DFT results

## BaPb2S3 (space group I4/mmm)
HSE06 results
calculated minimum direct band gap: 1.75 eV
density ρ: 6.23 g cm⁻³

## LiMgCd3P3 (space group Cm)
HSE06 results
calculated minimum direct band gap: 1.21 eV

## Cs3KHBr5 (space group P-62m)
HSE06 results
calculated minimum direct band gap: 5.67 eV

## BaVO3F (space group Pnma)
HSE06 results
calculated minimum direct band gap: 4.61 eV

## vacancy-ordered double perovskite caesium zirconium chloride
HSE06 results
calculated minimum direct band gap: 5.02 eV
experiment: Cs2ZrCl6 (Fm-3m): optical gap 4.77 eV (nanostructure, UV-visible absorption onset)

## PbPtO3 (space group R-3)
r²SCAN results
calculated minimum direct band gap: 2.01 eV

## HoSI (space group Pmmn)
HSE06 results
remark: 4f levels left out
calculated minimum direct band gap: 3.35 eV

## Hg2PCl2 (space group C2/m)
HSE06 results
calculated minimum direct band gap: 3.21 eV